DFT results

Formula  Symmetry  Case  Functional  Remark  Result  lab value
Zn2SSe  R3m  neutral Zn vacancy (next to 3 S and 1 Se), 28-atom cell  DFT (r2SCAN)  doubtful: the moment doesn't fit the electron count, so bands are partly filled on this k-mesh  cell spin magnetic moment 0.591 Bohr magnetons; maximum local spin moment 0.098 Bohr magnetons  -
NiAs-type CrTe  #194  -  DFT (PBEsol)  -  formation energy per atom 0.06 eV per atom  -
EuGe2-type CaSi2  #164  neutral C interstitial (C(i)), 27-atom cell  DFT (PBEsol)  -  density of states within about 0.4 eV of the Fermi energy 0.226 states/eV per atom  -
Sc2InGa2N5  R3m  Cd substituting for Ga (site 2 of 2), 1 in 8  SevenNet-l3i5+D3(BJ) (machine-learned potential)  -  substitutional energy 1.84 eV  -
Mg3S2Te  #157  -  DFT (PBEsol)  -  bulk modulus B_0 48 GPa  -
Hf4WC5  #71  -  PET-MAD-S 1.6 (machine-learned potential)  -  Voigt–Reuss–Hill shear modulus 166.5 GPa; VRH Young's modulus 407.6 GPa; maximum zone-centre phonon frequency ω_max of the modelled cell 644.0 cm-1  -
In2TeSe  #160  free-standing 2D crystal, 2 layers  PBE+D3(BJ)  -  CBM effective mass 0.14 m_0  -
B2 FeRh  #221  (110) surface plane, 10.5 Å film  DFT (PBEsol)  -  mean nearest-neighbour distance 2.534 Å; slab thickness d between the centres of the outermost atoms 8.505 Å; minimum distance between any two atoms 2.479 Å  -
monoclinic Ga2O3  -  (100) surface plane, 6.1 Å film  rSCAN  doubtful: it includes the strain energy of another functional's geometry  E_surf 0.72 J/m²  -
Mo3Se4  #166  free-standing 2D crystal, 1 layer  PBE+D3(BJ)  -  cleaving energy 0.59 J/m²  -
zinc blende GaN  -  (110) surface plane, 9.6 Å film  PBE0@PBE  -  calculated minimum direct band gap 3.514 eV  bulk GaN (cubic, F-43m): band gap 3.23 eV (300 K)
ZrNi4As2  P42/mnm  -  BLYP  -  density of states within about 0.4 eV of the Fermi energy 0.726 states/eV per atom  -
ZrSi4GeN8  #82  -  LAK  doubtful  direction-averaged hole mass m_h (harmonic mean) 2.219 m_0  -
In6AlGaN8  #6  -  PBEsol+D3(BJ)  -  calculated band-gap energy 0.00 eV  -
Pb6S5Se  #10  (110) surface plane, 7.4 Å film  DFT (PBE)  -  EA 4.11 eV  -
Au  Fm-3m  (111) surface, 11.7 Å film  rSCAN  -  density of states within about 0.2 eV of the Fermi energy 0.281 states/eV per atom  -
CdZn3S3Te  #25  -  Stillinger-Weber (force field)  -  mean atomic volume 23.2 Å³/atom  -
Li4BaP2  I41/amd  neutral Ba vacancy, 28-atom cell, from the pure elements  DFT (PBEsol)  -  energy of formation 5.00 eV  -
CdMnTi2O6  #7  Cd-site Al (Al(Cd)), 1 in 4  DFT (r2SCAN)  not the ground state; doubtful: the moment doesn't fit the electron count, so bands are partly filled on this k-mesh  cell spin magnetic moment 20.55 Bohr magnetons; maximum local spin moment 4.060 Bohr magnetons  -
LaScBiAlO6  #146  -  DFT (PBE)  -  S-wave velocity of the polycrystalline material 2.849 km s⁻¹; Debye temperature from elastic constants 399.9 K  -
Cu2GaAlO4  P-3m1  Pb substituting for Ga, 1 in 4  DFT (PBEsol)  -  cell length a 2.987 Å; c lattice constant 11.45 Å; doped-site bond distance d_avg, averaged over the 6 nearest neighbours 2.214 Å; per-atom volume change ΔV/V_0 5.987 %  -
Cs3V2CrF12  #38  -  DFT (LDA)  doubtful: it includes the strain energy of another functional's geometry  formation energy per atom -3.01 eV per atom  -
TiZrC2  #123  -  PW91  doubtful: it includes the strain energy of another functional's geometry  formation energy per atom -0.89 eV per atom  -
BiSbSe2Te  -  neutral Se vacancy (next to 2 Bi and 1 Sb) in a sheet, 20-atom cell, from the pure elements  DFT (PBE)  doubtful: it includes the strain energy of another functional's geometry  energy of formation 1.32 eV  -
Sn3Ge5  #215  -  DFT (PBE)  -  density of states within about 0.4 eV of the Fermi energy 0.049 states/eV per atom  -
orthorhombic BaCl2  #62  (010) surface plane, 7.0 Å film  DFT (r2SCAN)  -  mean nearest-neighbour distance 3.020 Å; slab thickness d between the centres of the outermost atoms 6.262 Å; minimum distance between any two atoms 2.973 Å  -
B2 VFe  -  (110) surface plane, 8.0 Å film  DFT (LDA)  -  total magnetic moment per atom 0.04 Bohr magnetons per atom  -
ScGaY2N4  #6  -  DFT (PBEsol)  -  formation energy per atom -1.30 eV per atom  -
TiMo3C2N2  #164  (11-20) surface plane, 4.3 Å film  DFT (LDA)  -  mean nearest-neighbour distance 2.028 Å; slab thickness d between the centres of the outermost atoms 2.712 Å; minimum distance between any two atoms 1.980 Å  -
ThBi2  #129  -  PET-OMat-S (machine-learned potential)  -  mean atomic volume 32.5 Å³/atom  volume 31.27 Å³/atom (diffraction)
SrNi2Ge2  #139  (100) surface plane, 4.1 Å film  DFT (PBEsol)  -  density of states within about 0.2 eV of the Fermi energy 0.639 states/eV per atom  -
ZrMoN2  #187  -  DFT (PBEsol)  -  mean atomic volume 10.7 Å³/atom  -